PBEsol gives trigonal BeZn<sub>5</sub>S<sub>6</sub> (P3m1) an average volume per atom of 18.4 Å³ per atom.

r2SCAN gives orthorhombic Zr<sub>2</sub>NbSb (Ama2) an average volume per atom of 20.8 Å³ per atom.

r2SCAN gives D019 Fe<sub>3</sub>Sn an average volume per atom of 14.2 Å³ per atom. In experiments on Fe3Sn (P63/mmc), the volume is 13.98 Å³/atom (diffraction).

r2SCAN+D3(BJ)-ATM predicts that orthorhombic CsRb<sub>4</sub>I<sub>2</sub>Cl<sub>3</sub> (Immm) has an average volume per atom of 42.4 Å³ per atom.

HSE12+SOC predicts that Ba2IrO4 (I4/mmm) (-1% biaxial strain in the (110) plane) has an average volume per atom of 15.0 Å³ per atom.

r2SCAN gives trigonal Al<sub>3</sub>PSb<sub>2</sub> (P3m1) (-1.6% [0001] uniaxial strain) an average volume per atom of 26.1 Å³ per atom.

EAM (force field) predicts that W5Mo4 (I4/mmm) has an average volume per atom of 15.8 Å³ per atom.

MACE-MPA-0 (machine-learned potential) predicts that YMn₂Ga₂C (P4/mmm, tetragonal) (-3% uniaxial strain along [100]) has an average volume per atom of 14.2 Å³ per atom.